DFT results

## HfTi2S6 [P-31m]
r²SCAN+D3(BJ) results
mass per unit volume: 4.266 g/cm³
mean nearest-neighbor separation: 2.441 Å
unit cell dimension a: 6.035 Å
lattice constant c: 5.759 Å
average Ti-site bond length (6 nearest neighbors): 2.431 Å

## Cs₂RuZnC₆N₆ [No. 225]
r2SCAN results
average volume per atom: 18.6 A^3/atom

## ordered Rb₀.₇₅Na₀.₂₅HPo [No. 44]
LDA results
average volume per atom: 29.5 A^3/atom

## Cu₂CdGeS₂Se₂ [No. 42]
CAM-B3LYP results
computed Eg (direct): 3.870 eV
shear modulus (VRH average): 30.13 GPa
Young's modulus (Voigt–Reuss–Hill average): 78.26 GPa
ν (Hill average): 0.299
polycrystalline longitudinal sound velocity: 4.561 km s⁻¹
aggregate shear-wave velocity VS: 2.444 km s⁻¹

## BeCdHg₂Te₄ [No. 111]
r2SCAN results
lowest zone-center optical phonon frequency (negative if imaginary): 18.44 1/cm
lattice thermal conductivity at 300 K, averaged over x, y and z: 1.330 W/m·K
lattice thermal conductivity perpendicular to the c axis at 300 K: 1.425 W/m·K
average lattice thermal conductivity of the isotopically pure crystal at 300 K: 1.337 W/m·K

## NbMoN [No. 129]
vdW-DF3-opt2 results
average volume per atom: 12.4 A^3/atom

## TiAs2S6 [R3], +0.75% biaxial strain in the (0001) plane
rVV10 results
average volume per atom: 24.7 A^3/atom

## NbRhPb [No. 216]
HSE06 results
computed Eg (direct): 1.652 eV

## Ti₅NbC₃ [No. 157]
LDA results
remark: doubtful: it includes the strain energy of another functional's geometry
E_form: -0.64 eV/atom

## In6AlAsSb6 [Imm2]
PET-MAD-S 1.6 (machine-learned potential) results
E_form: -0.25 eV/atom

## CsAgC₂ [No. 123]
optB88-vdW results
shear modulus (VRH average): 11.61 GPa
Young's modulus (Voigt–Reuss–Hill average): 30.38 GPa
stiffness matrix element C11: 24.33 GPa
stiffness matrix element C12: 15.73 GPa
stiffness matrix element C13: 1.10 GPa

## AgCuAl₄ [No. 166], in the RuCuAl₄ lattice
r²SCAN+rVV10 results
average DOS within approximately ±0.2 eV of the Fermi level: 0.263 states/eV per atom

## LaPtSiN [No. 129]
r2SCAN results
phonon-limited in-plane resistivity ρab at 300 K: 39.05 μΩ·cm
300 K lattice-scattering resistivity along c: 34.71 μΩ·cm
λ: 0.407
mean free path of electrons at 300 K: 5.809 nm

## trigonal barium disilicide [No. 164]
vdW-DF-C09 results
average volume per atom: 25.1 A^3/atom
observed: volume 25.20 Å³/atom (diffraction)

## YCo₂NiB [No. 123]
r2SCAN results
average volume per atom: 12.2 A^3/atom

## PbZn₄Se₃Te₂ [No. 160]
HISS results
average electron effective mass: 0.80 m_e

## hexagonal cadmium selenide, -1% biaxial strain parallel to (0001)
r²SCAN0 results
computed Eg (direct): 2.602 eV
observed: unstrained CdSe (hexagonal, P63mc): band gap 1.75 eV

## Ni₅PtCo₂ [No. 139]
EAM (force field) results
aggregate shear-wave velocity VS: 2.562 km s⁻¹
Debye temperature from elastic constants: 382.5 K

## ordered Sn₀.₂₅Si₀.₇₅ [No. 156], +0.75% biaxial strain parallel to (0001)
r2SCAN results
computed bandgap energy: 0.20 eV

## chalcopyrite AgAlSe2 [I-42d]
r2SCAN results
mass per unit volume: 4.947 g/cm³
mean nearest-neighbor separation: 2.462 Å
unit cell dimension a: 5.997 Å
lattice constant c: 10.93 Å
average Se-site bond length (4 nearest neighbors): 2.529 Å
observed: density 5.07 g/cm³ (chalcopyrite, X-ray), a = 5.968 Å

## In6P3As2Sb [Pmm2]
EV93 results
hole effective mass (harmonic mean over directions): 0.113 m_e

## VPb2Br6 [C2/m]
rMS-RPBEl results
hole effective mass (harmonic mean over directions): 1.752 m_e
maximum spin magnetic moment on a single atom: 2.657 μB

## MoNi2Zn [P4/mmm]
r2SCAN results
E_form: -0.12 eV/atom

## Ti₂MoZr₆N₃ [No. 12], -3% [010] uniaxial strain
r²SCAN+rVV10 results
average DOS within approximately ±0.4 eV of the Fermi level: 0.660 states/eV per atom
E(ε) − E(0): 6.774 meV per atom
uniaxial stress (tension positive): -4.292 GPa